First-principles data

formula	symmetry	case	functional	result	lab value
In$_{4}$IrPt$_{3}$Sr$_{2}$	P$\bar{4}$m2	-	GAM	formation enthalpy -0.29 eV per atom	-
FeSi-type AlPt	-	-2.4% strain along the [001] axis, no transverse cell relaxation	PET-MAD-S 1.6 (machine-learned potential)	energy difference ΔE with respect to the unstrained lattice 7.497 meV atom⁻¹; tension-positive uniaxial stress -7.088 GPa	-
Al$_{2}$BeN$_{4}$Si	I$\bar{4}$2m	-	PET-OMat-S (machine-learned potential)	volume per atom 9.6 Å^3/atom	-
F$_{6}$KRh	R$\bar{3}$	(10$\bar{1}$0) in-plane biaxial strain of +1%	DFT (PBEsol)	volume per atom 14.7 Å^3/atom	-
L10 IrV	P4/mmm	-	r2SCAN+SOC	DOS within ~0.2 eV of E$_{F}$ 1.071 states/eV per atom	-
AlCsO$_{8}$Se$_{2}$	P$\bar{3}$m1	P = 8 GPa	HSE06 hybrid DFT	computed smallest direct gap 5.492 eV; median of the optical transition energies 13.68 eV	-
PSbSiZn	Cc	-	DFT (PBEsol)	effective mass of electrons 0.37 m0	-
Ba$_{5}$Sn	P4/mmm	-	PET-OMat-S (machine-learned potential)	formation enthalpy -0.21 eV per atom	-
CoCu$_{5}$	C2/m	-	MACE-MPA-0 (machine-learned potential)	formation enthalpy 0.11 eV per atom	-
As$_{2}$BaCaSn	Cmc2$_{1}$	-	PET-MAD-S 1.6 (machine-learned potential)	lowest q = 0 optical phonon frequency ν$_{opt}$ (minus sign if imaginary) 36.34 cm⁻¹	-
Ba$_{4}$Ni	Pm$\bar{3}$m	-	HSE06 hybrid DFT	bulk modulus K 13 GPa	-
BiU	Pm$\bar{3}$m	-	WC	net spin moment 1.45 μB per atom	-
VInCsCl6	#149	all spins aligned parallel	HSE06 hybrid DFT	net spin moment 0.33 μB per atom	-
Cr$_{2}$MoN$_{4}$V	P$\bar{6}$m2	(0001) in-plane biaxial strain of -2.25%, no out-of-plane cell relaxation	optB86b-vdW	DOS within ~0.2 eV of E$_{F}$ 0.480 states/eV per atom	-
KTaO3	Pm-3m	-2% biaxial strain in the (110) plane	DFT (PBEsol)	volume per atom 12.4 Å^3/atom	unstrained KTaO3 (Pm-3m): volume 12.69 Å³/atom (298 K, diffraction)
ordered ZnS$_{0.5}$Se$_{0.5}$	P$\bar{4}$m2	-	MACE-MPA-0 (machine-learned potential)	formation enthalpy -0.76 eV per atom	-
Se$_{2}$SnTe$_{2}$Ti	P3m1	P = 1.5 GPa	HSE06 hybrid DFT	computed band-gap energy 0.00 eV	-
Cl$_{4}$Li$_{2}$Mn	I$\bar{4}$2m	(001) in-plane biaxial strain of +2.4%, no out-of-plane cell relaxation	DFT-LDA	maximum local spin moment 4.167 μ_B; magneto-crystalline anisotropy energy per atom (positive values indicate an easy axis) -0.002 meV atom⁻¹; K$_{MCA}$ (> 0 for an easy axis) -0.017 MJ/m³; orbital magnetic moment of the most magnetic element 0.006 μ_B; energy difference ΔE with respect to the unstrained lattice 1.347 meV atom⁻¹; ⟨σ$_{∥}$⟩ (tension positive) 0.703 GPa	-
AgBrCuI	P3m1	-	PET-OMat-S (machine-learned potential)	lowest q = 0 optical phonon frequency ν$_{opt}$ (minus sign if imaginary) 28.11 cm⁻¹	-
S$_{2}$Se$_{2}$TiW	P$\bar{6}$m2	-	DFT-LDA	volume per atom 18.4 Å^3/atom	-
C$_{6}$H$_{6}$O$_{4}$	P2$_{1}$	-	DFT-LDA	computed smallest direct gap 3.396 eV	-
Ag$_{8}$Ni	I4/mmm	-	HSE06 hybrid DFT	formation enthalpy 0.10 eV per atom	-
FeI$_{3}$	P6$_{3}$/mcm	lattice fixed to that of RuI$_{3}$	vdW-DF-C09	computed band-gap energy 0.00 eV	-
AsO$_{8}$Sc$_{2}$V	Amm2	-	HSE06 hybrid DFT	maximum distance from O to its first-shell neighbors 1.761 Å	-